DFT results

r2SCAN+rVV10 run on RbWOCl5 (P1) finished: volume = 25.2 Å³ per atom
GGA-PBEsol run on LaTcSi (P4/nmm) finished: volume = 21.2 Å³ per atom
r2SCAN+rVV10 run on antimony(III) bromide (Cmcm) finished: volume = 28.5 Å³ per atom [experiment: SbBr3 (P212121): volume 34.39 Å³/atom (diffraction)]
r²SCAN run on MgAg4 (I4/m) finished: volume = 17.4 Å³ per atom